Y2C electride [R-3m], (11-20) surface, 8.9 Å film
functional: DFT (r2SCAN)
WF: 2.80 eV
expt.: Y2C (R-3m): work function = 2.9 eV (polycrystal, photoelectron spectroscopy)

θ-tantalum(III) nitride, (112̄0)-oriented surface, 7.3 Å thin film
functional: revPBE
WF: 4.32 eV
expt.: TaN (phase not stated): work function = 4.3 eV (film, approximate, gate metal)